DFT results

We ran mBEEF on substitutional lead on the titanium site in AlB2-type TiB₂ (P6/mmm, #191) (12.5% Pb doping) and found that its D(E) averaged from about 0.4 eV below to about 0.4 eV above EF is 0.221 states/eV per atom.
We ran MACE-MPA-0 (machine-learned potential) on Cs₂PdSe₂ (Pbam, #55) and found that its K0 is 26 GPa.
When CaIn₂SnBi₂ (010) (Pmc2₁, #26) (thickness t = 10.7 Å) is calculated with PBEsol, the WF is 2.67 eV.
When a neutral Zr-on-Hf antisite (site 2 of 6) in Hf6ZrNbN8 (Cm) (48-atom cell) is calculated with HSE06, the D(E) averaged from about 0.4 eV below to about 0.4 eV above EF is 0.274 states/eV per atom.
When Ti₂CuAl₃ (101̄0) (P6₃/mmc, #194) (thickness t = 8.9 Å) is calculated with EAM (force field), the surface energy is 1.08 J/m2.
When Ag₂Se₃STa₂O₁₄ (Pm, #6) is calculated with rev-vdW-DF2, the ΔE_mix vs. Cmcm AgSe₂TaO₇ and Cmcm AgS₂TaO₇ is 1.472 meV per atom.
In experiments on PuSb (Fm-3m), the volume is 30.39 Å³/atom (diffraction). We ran optPBE-vdW on PuSb (Fm3̄m, #225) and found that its volume is 31.1 Å^3/atom.
We ran r²SCAN on the neutral magnesium vacancy in MgYScAl (F4̄3m, #216) (relative to the pure elements, supercell of 32 atoms) and found that its defect formation enthalpy ΔHf is 0.81 eV.
When RbRuF₆ (112̄0) (R3̄m, #166) (thickness t = 7.8 Å) is calculated with r²SCAN, the surface energy is 0.11 J/m2.
When MnFe₅Al₆ (010) (Cmmm, #65) (thickness t = 6.1 Å) is calculated with r²SCAN, the magnetization M is 1.29 μB per atom.
We ran r²SCAN on Ag₂HgGeSe₄ (100) (I4̄2m, #121) (thickness t = 11.8 Å) and found that its surface energy is 0.39 J/m2.
When substitutional niobium on the molybdenum site in Mo₂GaC MAX phase (P6₃/mmc, #194) (1/16 substitution) is calculated with rMS-RPBEl, the D(E) averaged from about 0.4 eV below to about 0.4 eV above EF is 0.568 states/eV per atom.